First-principles data

At the phonons alone in r2SCAN, at 300 K level, AuYSiH (space group P-3m1) shows a mean free path of electrons at 300 K in r2SCAN of 8.5 nm.
At the HSE06 level, Li2NaBN2 (space group I4/mmm) (remark: without LO-TO splitting) shows a highest zone-center phonon frequency of 1751 cm⁻¹.
At the r²SCAN level, Ga2Pd (space group Fm-3m) shows a share of sunlight that a flat surface absorbs of 22 %, a plasmonic quality −ε1/ε2 at 633 nm of 1.81, a reflectance at 633 nm of 79 %, a transmittance of daylight through a film 10 nm thick of 41 %, a contrast of the reflectance between polarisations at 633 nm of 0 points and a ratio of the second-greatest to the greatest of the three principal plasma energies of 1.
At the r²SCAN level, AuTlSe (space group Cmcm) shows an electronic permittivity of 9.98.
At the r2SCAN+rVV10, from the Fermi surface level, TlTe2 (space group I4/mmm) shows a mean plasma frequency of 6.85 eV.
At the r2SCAN with independent particles and G0W0's gap, at long wavelengths level, LaRbO2 (space group R-3m) shows a long-wave birefringence by independent particles of 0.076 and a long-wave refractive index by independent particles of 1.81.
According to PBEsol, InO (space group I4/mmm) has a calculated band gap of 0.55 eV.
At the r2SCAN+rVV10 level, BeNH (space group Pmn21) shows a net magnetic moment of 0.00 μB per atom.
According to r2SCAN+rVV10, TlCsF2 (space group R-3m) has a lowest optical vibration of 26 cm⁻¹ and a width of negative permittivity between 30 and 330 cm⁻¹ of 124 cm⁻¹.
At the r²SCAN level, HgAs2O6 (space group P-31m) shows an electronic permittivity of 4.37, a lowest optical vibration at Γ of 97 cm⁻¹ and a highest vibration at Γ, with the longitudinal shift of 747 cm⁻¹.
At the PBEsol level, HgTi2Zr (space group P42/mmc) (wavelength: 633, thickness: 10) shows a least plasma energy over polarisations of 3.01 eV, a ratio of the second-greatest to the greatest of the three principal plasma energies of 0.89, a reflectance at 633 nm of 62 %, a plasmonic quality −ε1/ε2 at 633 nm of 0.35, a lightness L* of 83 and a redness a* of 0.00.
According to r2SCAN+U, NiLaF6 (space group P-1) has a largest atomic moment of 0.92 μB, a magnetisation of 0.00 T and a lead of parallel spins over the best other order of -1 meV per magnetic atom.
At the PBEsol, harmonic level, HgIr2Te (space group P-6m2) (element: Te) shows a lowest optical phonon at Γ (negative if imaginary) by PBEsol of 103 cm⁻¹, a highest phonon at Γ without the LO shift by PBEsol of 168 cm⁻¹, a lowest phonon among the waves that double the cell (negative if imaginary) by PBEsol of 36 cm⁻¹, a most imaginary phonon (negative, or 0 if there is none) by PBEsol of 0 cm⁻¹, a top of the phonon spectrum by PBEsol of 200 cm⁻¹ and a mean phonon frequency by PBEsol of 118 cm⁻¹.
According to r²SCAN, RhSrSi3 (space group I4mm) has a highest vibration at Γ, without the longitudinal shift of 339 cm⁻¹, a lowest optical vibration of 143 cm⁻¹ and a frequency of Sr in step with its own copies of 139 cm⁻¹.
According to Boltzmann transport with scattering in proportion to the density of states (r2SCAN's bands fitted to HSE06's, with spin-orbit coupling), NbGaSr2O6 (space group I4/m) (temperature: 600, bands: hse06, doping: 21) has a Seebeck coefficient with 10²¹ electrons per cm³ at 600 K, with scattering in proportion to the density of states of -133 μV/K and a Seebeck coefficient with 10²¹ holes per cm³ at 600 K, with scattering in proportion to the density of states of 174 μV/K.
At the r²SCAN level, lithium azide (LiN3) (space group C2/m) shows a density of 1.90 g/cm³, an energy above competing phases of 52 meV/atom and a cohesive energy of 4.15 eV/atom. In the lab, it shows a density of 1.83 g/cm³ (monoclinic).
According to r2SCAN+rVV10, lead bromide iodide (PbIBr) (space group Pnma) has a density of 6.81 g/cm³, an energy above competing phases of -2 meV/atom and a cohesive energy of 2.91 eV/atom.
According to HSE06, ordered Mg0.2Hg0.4Cd0.4Te (space group I-4m2) has a calculated band gap of 0.99 eV.
According to r²SCAN, Cu2ZnSnS4 (space group Pc) has a volume of 19.8 Å³ per atom. When Cu2ZnSnS4 (I-4) is measured, the volume is 20.02 Å³/atom (293 K, diffraction).
According to r²SCAN, ordered KTa0.5Nb0.5O3 (space group R3m) has a formation energy of -2.85 eV per atom.
At the r²SCAN level, Ac7Na3Cs4O14 (space group P3m1) shows a density of 6.68 g/cm³, an energy above competing phases of 40 meV/atom and a cohesive energy of 5.24 eV/atom.
At the derived from a sum over the Fermi surface (r2SCAN on LDA's structure, without spin-orbit coupling) level, Th2CuTe6 (space group Pm) shows a ratio of the highest to the middle plasma frequency of 22.1.
According to r2SCAN+rVV10, SiAsH (space group Cmc21) has a density of 3.28 g/cm³, an energy above competing phases of 8 meV/atom and a cohesive energy of 3.47 eV/atom.
At the r2SCAN+U level, BaSm2NiO5 (space group Immm) (remark: 4f moments left out) shows a largest atomic moment of 1.61 μB, a magnetisation of 0.00 T and a lead of parallel spins over the best other order of -54 meV per magnetic atom.
At the r²SCAN level, Zr4ON3 (space group Pm-3m) shows a volume of 12.0 Å³ per atom.
According to PBEsol, Ga25Na9N25 (space group P3m1) (wavelength: 1064, thickness: 10) has a contrast of the reflectance between polarisations at 1064 nm of 37 points, a mean absorption of a small sphere in water from 400 to 700 nm of 6.6 μm² per μm³, a mean absorption of a small sphere in water from 700 to 1350 nm of 29.7 μm² per μm³ and a mean ε2 of the transitions between bands from 800 to 2500 nm of 4.3.
According to PBEsol, fully quasi-harmonic, AlB2-type HfB2 (space group P6/mmm) has a mean linear thermal expansion at 300 K in the full quasi-harmonic approximation by PBEsol of 5.0 10⁻⁶/K. When it is measured, the linear thermal expansion coefficient is 5.73 10⁻⁶/K (293 to 1373 K).
According to r²SCAN, KCdGeF7 (space group C2) has a formation energy of -2.76 eV per atom.
According to r2SCAN with independent particles and G0W0's gap, where absorption reaches 1 per μm, LuBa3Sb2O9 (space group Immm) (gap: G0W0, wavelength: 285, thickness: 500) (remark: by direct transitions alone, 0.14 eV above the indirect gap) has a photon energy at which absorption reaches 1 per μm of 3.50 eV.
At the r²SCAN level, Zr2GaLu3F20 (space group C2) shows a static dielectric constant of 7.6.
According to an independent-particle absorption spectrum (r2SCAN, shifted to HSE06's gap), Sb4O5 (space group Imm2) has a birefringence at 589 nm of 0.008, a refractive index at 589 nm of 2.29 and a calculated height of the onset of absorption above the band gap of 0.08 eV.
According to r²SCAN, GaSb2O6 (space group P42/mnm) has a width of the clear window above the lowest plasmon of 2.98 eV, a width of the hyperbolic range of photon energy of 0.00 eV, a chroma C* of 16, a lightness L* of 28, a redness a* of -1 and a yellowness b* of -16.